Computed values

ordered Zr0.25Ti0.75S2 (space group C222), -0.5% biaxial strain in the (001) plane; r2SCAN meta-GGA; unit-cell parameter a 6.885 Å; cell length b 10.50 Å; lattice constant c 6.952 Å; calculated density 3.247 g/cm³; avg. NN distance rNN 2.413 Å; shortest Zr nearest-neighbour distance 2.514 Å
dhcp Pd (space group P6_3/mmc), +3% biaxial strain in the (0001) plane; GGA-PBE; unit-cell parameter a 2.862 Å; lattice constant c 8.905 Å; calculated density 11.19 g/cm³; avg. NN distance rNN 2.772 Å; shortest Pd nearest-neighbour distance 2.772 Å; longest center-to-vertex distance in the Pd coordination polyhedron 2.862 Å [observed: unstrained Pd (cubic, Fm-3m): density 12.02 g/cm³ (293 K)]
SrCo3Sn4O12 (space group Im-3); PBE+U; unit-cell parameter a 7.841 Å
B2NAs (space group C2/m); rVV10; unit-cell parameter a 13.14 Å; cell length b 2.663 Å; lattice constant c 5.376 Å; calculated density 4.061 g/cm³; avg. NN distance rNN 1.641 Å; conventional unit cell angle β 106.0 deg
cubic CsPbF3 (space group Pm-3m); GGA-PBEsol; unit-cell parameter a 4.804 Å; calculated density 5.949 g/cm³; avg. NN distance rNN 2.601 Å; shortest Pb nearest-neighbour distance 2.402 Å; longest center-to-vertex distance in the Pb coordination polyhedron 2.402 Å [observed: a = 4.775 Å (diffraction), density 6 g/cm³]
PbSiPAs (space group R3m), at 2 GPa; rev-vdW-DF2; unit-cell parameter a 3.399 Å; lattice constant c 27.19 Å; calculated density 6.246 g/cm³; avg. NN distance rNN 2.427 Å; shortest P nearest-neighbour distance 2.244 Å; longest center-to-vertex distance in the P coordination polyhedron 2.244 Å
Ti3Nb3Al2C4 (space group P-3m1), -1% biaxial strain in the (0001) plane; r2SCAN meta-GGA; unit-cell parameter a 3.066 Å; lattice constant c 19.02 Å; calculated density 5.622 g/cm³; avg. NN distance rNN 2.261 Å; shortest Al nearest-neighbour distance 2.881 Å; longest center-to-vertex distance in the Al coordination polyhedron 3.066 Å
2H-CrSe2, +1% biaxial strain in the (0001) plane; rev-vdW-DF2; unit-cell parameter a 3.227 Å; lattice constant c 12.68 Å; calculated density 6.097 g/cm³; avg. NN distance rNN 2.432 Å; shortest Cr nearest-neighbour distance 2.432 Å; longest center-to-vertex distance in the Cr coordination polyhedron 2.432 Å
ZrSe2, nanosheet; GGA-PBEsol; unit-cell parameter a 3.738 Å; avg. NN distance rNN 2.674 Å; vertical distance between the top and bottom atoms 3.158 Å; shortest Zr nearest-neighbour distance 2.674 Å; longest center-to-vertex distance in the Zr coordination polyhedron 2.674 Å
wurtzite InN, at 3 GPa; GGA-PBEsol; unit-cell parameter a 3.513 Å; lattice constant c 5.672 Å; calculated density 7.058 g/cm³; avg. NN distance rNN 2.141 Å; shortest N nearest-neighbour distance 2.141 Å; longest center-to-vertex distance in the N coordination polyhedron 2.150 Å [observed: InN (P63mc) at ambient pressure: a = 3.548, c = 5.703 Å, density 6.81 g/cm³ (298 K)]
LaLuAl2O6 (space group P4/mmm), at 7.5 GPa; r2SCAN meta-GGA; unit-cell parameter a 3.683 Å; lattice constant c 7.361 Å; calculated density 7.712 g/cm³; avg. NN distance rNN 1.980 Å; shortest Lu nearest-neighbour distance 2.557 Å; longest center-to-vertex distance in the Lu coordination polyhedron 2.605 Å
TaNbCo6 (space group P4/mmm), at 4 GPa; GGA-PBE; unit-cell parameter a 3.618 Å; lattice constant c 7.236 Å; calculated density 11.00 g/cm³; avg. NN distance rNN 2.556 Å; shortest Ta nearest-neighbour distance 2.558 Å; longest center-to-vertex distance in the Ta coordination polyhedron 2.562 Å